Computed values

1. InGa2Sb2As (P3m1): PET-OMat-S (machine-learned potential) volume per atom 30.1 A^3/atom
2. VMnB2 (Amm2): MACE-MPA-0 (machine-learned potential) volume per atom 8.6 A^3/atom
3. Sr2PbTiO6 (I4/m): PBEsol volume per atom 13.1 A^3/atom
4. monoclinic Zn2GeSiN4 (Pc, monoclinic): PET-OMAD-S (machine-learned potential) volume per atom 10.8 A^3/atom
5. monoclinic Fe2GeSi (P21, monoclinic): PBEsol volume per atom 11.6 A^3/atom
6. monoclinic Al5Ga3N8 (Cm, monoclinic): PET-MAD-S 1.6+D3(BJ) (machine-learned potential) volume per atom 10.7 A^3/atom
7. alpha-Ca: PBEsol volume per atom 40.6 A^3/atom; vs measured: volume = 43.93 Å³/atom (298 K, diffraction)
8. LaO (F-43m): PBE volume per atom 22.9 A^3/atom
9. rhombohedral La2CCl (R-3m, rhombohedral): SevenNet-l3i5 (machine-learned potential) volume per atom 23.7 A^3/atom; vs measured: volume = 23.54 Å³/atom (diffraction)
10. orthorhombic BaSrHf2O6 (Cmmm, orthorhombic): r²SCAN volume per atom 14.1 A^3/atom
11. hexagonal InGaSe2 (P63mc, hexagonal): PBE+D3(BJ) volume per atom 26.9 A^3/atom
12. monoclinic YNbO4 (P21, monoclinic): SevenNet-0+D3(BJ) (machine-learned potential) volume per atom 12.2 A^3/atom; vs measured: YNbO4 (C2/c): volume = 12.36 Å³/atom (diffraction)
13. Mg3ZnO4 (P4/mmm): PBE volume per atom 9.7 A^3/atom
14. monoclinic La2TaNbO8 (P2, monoclinic): PBEsol volume per atom 13.5 A^3/atom
15. TiV2TaO8 (Pm): r²SCAN volume per atom 10.6 A^3/atom
16. orthorhombic SnGeSeTe (Pmc21, orthorhombic): rev-vdW-DF2 volume per atom 28.0 A^3/atom
17. cubic Sr4Se3S (Pm-3m, cubic): PET-OMAD-S+D3(BJ) (machine-learned potential) volume per atom 27.8 A^3/atom
18. MoSSe (P63mc): SevenNet-l3i5+D3(BJ) (machine-learned potential) volume per atom 18.4 A^3/atom
19. hexagonal TaW2N3 (P-62m, hexagonal): PET-OMat-S (machine-learned potential) volume per atom 10.6 A^3/atom
20. rhombohedral Hf2TiN3 (R32, rhombohedral): PBEsol volume per atom 11.0 A^3/atom
21. orthorhombic W3Mo2Ru (Amm2, orthorhombic): PBEsol volume per atom 15.3 A^3/atom
22. tetragonal NaAgPdH4 (I-4m2, tetragonal): SevenNet-0 (machine-learned potential) volume per atom 11.3 A^3/atom
23. hexagonal GaTe: rev-vdW-DF2 volume per atom 30.8 A^3/atom; vs measured: GaTe (C2/m): volume = 29.94 Å³/atom (diffraction)
24. triclinic Sn2GeSiO8 (P-1, triclinic): PBEsol volume per atom 10.3 A^3/atom
25. MgHgZn4O6 (Cm): AM05 volume per atom 12.8 A^3/atom
26. triclinic Mg3HgZn2O6 (P1, triclinic): PBEsol volume per atom 12.7 A^3/atom
27. orthorhombic HfZrTi2O8 (C222, orthorhombic): PBE volume per atom 13.0 A^3/atom
28. hexagonal TaV5N6 (P-62m, hexagonal): PBEsol volume per atom 8.7 A^3/atom
29. NbN (I41md): r²SCAN volume per atom 10.9 A^3/atom; vs measured: NbN (Fm-3m): volume = 10.47 Å³/atom (diffraction)
30. monoclinic Hg3Zn3Te4Se2 (Cm, monoclinic): PET-MAD-S 1.6 (machine-learned potential) volume per atom 29.9 A^3/atom
31. orthorhombic KHg2 (Imma, orthorhombic): r²SCAN volume per atom 31.7 A^3/atom; vs measured: volume = 30.55 Å³/atom (diffraction)
32. GdYGe2 (Amm2): PBEsol volume per atom 22.3 A^3/atom